{"formula": "WP", "sg": "Fm-3m", "expt.": "WP (Pnma): band gap = 0 eV (a metal, no gap)", "xc": "HSEsol", "calculated band gap [eV]": 0.00}
{"formula": "AuBi", "sg": "P6_3/mmc", "xc": "HISS+SOC", "calculated band gap [eV]": 0.00}
{"formula": "ScAl2BN4", "sg": "R3m", "xc": "r2SCAN", "calculated band gap [eV]": 3.16}
{"formula": "CoSn4", "sg": "P4/nbm", "case": "(001)-plane biaxial strain: +1%, cell clamped out of plane", "xc": "HSE06", "calculated band gap [eV]": 0.00}
{"formula": "RbMgCrBr6", "sg": "P312", "xc": "PBEsol", "calculated band gap [eV]": 1.64}
{"formula": "Hf3V", "sg": "Cmcm", "xc": "vdW-DF2", "calculated band gap [eV]": 0.00}
{"formula": "Mo4Au3O12", "sg": "Im-3", "case": "(001) in-plane biaxial strain of -1%", "xc": "SOGGA", "calculated band gap [eV]": 0.00}
{"formula": "Hf2Ni2AlAs", "sg": "I-42d", "case": "[001] axis strained uniaxially by +1%", "xc": "r2SCAN", "calculated band gap [eV]": 0.66}